[RPBE] BiNa6SbO8 [P2] (remark: doubtful: it includes the strain energy of another functional's geometry): formation energy = -1.3 eV/atom
[PBE+U] GeZr2SiO8 [Cmm2]: hole mass (harmonic mean over directions) = 2.147 m_e
[HSE06 hybrid DFT] Cu3In2YO6 [C2/m], +2.4% uniaxial deformation along [001]: calculated smallest direct gap = 2.331 eV
[DFT (PBEsol)] rocksalt BiGd (remark: doubtful: the average over energy may be far from the value at the Fermi level itself, and can even change the other way): density of states within about 0.2 eV of the Fermi level = 0.186 states/eV per atom, mean Fermi velocity = 4.271 10⁵ m/s, spin polarisation near the Fermi level = -9.30 %
[RPBE] SnGeSi4 [P3m1]: formation energy = 0.1 eV/atom
[r²SCAN+rVV10] GaBNP [P-6m2], (0001) plane strained biaxially by -1%: hole mass (harmonic mean over directions) = 0.245 m_e
[PET-MAD-S 1.6 (machine-learned potential)] Ga2InN2Sb [P3m1]: elastic constant C11 = 199.7 GPa, elastic constant C12 = 93.01 GPa, elastic constant C13 = 11.02 GPa, elastic constant C33 = 116.1 GPa, elastic constant C44 = -14.98 GPa
[PET-MAD-S 1.6 (machine-learned potential)] Al2NP [P3m1], on the lattice of Ga2NP: shear modulus (Hill average) = 63.63 GPa, Young's modulus (Hill average) = 156.4 GPa, elastic constant C11 = 164.8 GPa, elastic constant C12 = 44.45 GPa, elastic constant C13 = 55.37 GPa, elastic constant C33 = 241.1 GPa
[DFT (PBE)] TlSr2AsI2 [P-6m2], (0001) plane strained biaxially by +2.25%: lowest optical phonon at the zone centre (negative if imaginary) = 29.57 cm⁻¹
[PBE+D3(BJ)] PtSnS2Se2 [Pm], (001) plane strained biaxially by +3%: lattice constant a = 6.607 Å, lattice constant b = 3.821 Å, lattice constant c = 10.22 Å, density = 6.901 g/cm³, mean distance to the nearest neighbour = 2.570 Å, shortest distance from Pt to its first shell of neighbours = 2.465 Å
[DFT (PBE)] Zr3HfO8 [Pmm2]: calculated smallest direct gap = 4.229 eV
[PET-OMat-S (machine-learned potential)] Mn3RuTe8 [R-3]: lowest optical phonon at the zone centre (negative if imaginary) = 73.14 cm⁻¹
[DFT-LDA] GaInSSe [Pm], +1.5% strain along the [100] axis, no transverse cell relaxation: hole mass (harmonic mean over directions) = 0.141 m_e
[PBE+D3(BJ)] Hf2ZrSSe5 [P3m1], -1.6% biaxial strain in the (0001) plane: volume = 23 Å³/atom
[DFT (PBEsol)] Sn3Sb2 [Pn-3m] (remark: doubtful: the k-mesh, or the interpolation on it, may be too coarse): density of states within about 0.2 eV of the Fermi level = 0.308 states/eV per atom
[PBE+D3(BJ)] As2Se3 [C2/m]: lattice constant a = 13.25 Å, lattice constant b = 3.746 Å, lattice constant c = 9.281 Å, density = 5.607 g/cm³, mean distance to the nearest neighbour = 2.532 Å, β of the conventional cell = 95.96 °; vs observed: a = 13.37, b = 3.73, c = 9.31 Å (powder, diffraction, on the paper's own axes); As2Se3 (amorphous): density = 4.62 g/cm³ (290 K)
[PW91] SnGe [P63mc]: volume = 30 Å³/atom
[DFT-LDA] GeYSbS4 [I-4m2], P = 3 GPa: volume = 21 Å³/atom
[PET-OMAD-S (machine-learned potential)] Nb3TaP4 [C2]: formation energy = -1.1 eV/atom
[PET-MAD-S 1.6 (machine-learned potential)] Cs3IBr2 [P-6m2]: bulk modulus = 10 GPa
[DFT (PBE)] monoclinic ZrO2 [P21/c], (100) plane strained biaxially by -1.6%: energy relative to the unstrained cell = 7.704 meV/atom, mean in-plane stress, positive in tension = -6.200 GPa
[r²SCAN+rVV10] PtCs2C2 [P-3m1]: volume = 29 Å³/atom; vs observed: volume = 28.71 Å³/atom (diffraction)
[PET-OMat-S (machine-learned potential)] Fe4CoPd5 [P4/mmm]: formation energy = 0.0 eV/atom
[HSE06@PBE] Hf2Y2O7 pyrochlore, P = 4 GPa: calculated smallest direct gap = 4.876 eV